Simulation summary

Stillinger-Weber (force field) run on CdZn4SeTe4 (R3m) finished: isotropic shear modulus μ (Hill approximation) = 21.92 GPa, VRH-averaged elastic modulus E = 57.88 GPa, C11 = 81.48 GPa, C12 = 38.58 GPa, C13 = 37.58 GPa, C33 = 92.55 GPa
PET-OMat-S (machine-learned potential) run on Ga2GeS (R-3m), using the Sc2GeS cell parameters (remark: without LO-TO splitting) finished: highest-frequency Γ mode without LO–TO splitting = 157 1/cm
HSE12s run on ZrRh (Pnma), using the ZrAl cell parameters finished: DOS within ~0.2 eV of E_F = 0.468 states/eV per atom
GAM run on LiScTe2 (P-3m1) finished: ΔE_f = -0.8 eV per atom
SCAN run on AlPt2Zn2Ga2 (R-3m), on the lattice of MgPt2Zn2Ga2 finished: DOS within ~0.2 eV of E_F = 0.309 states/eV per atom
PET-MAD-S 1.6 (machine-learned potential) run on TaNbAsP (Cm) finished: bulk modulus K = 161 GPa
PBEsol run on SrSn4 (I4/mmm) finished: C33 = 60.80 GPa, C44 = 5.80 GPa, Poisson's ratio (Voigt–Reuss–Hill average) = 0.430, speed of sound (longitudinal, polycrystalline) = 2.914 km/s, polycrystalline transverse sound velocity = 1.024 km/s, Debye temperature from elastic constants = 110.5 K [experiment: SrSn4 (Cmcm): Debye temperature 170 K (roughly, from the low-temperature heat capacity, on a single crystal)]
PBEsol run on BaMg2In2 (I4/mmm), on the lattice of BaMg2Au2 (remark: without LO-TO splitting) finished: highest-frequency Γ mode without LO–TO splitting = 274 1/cm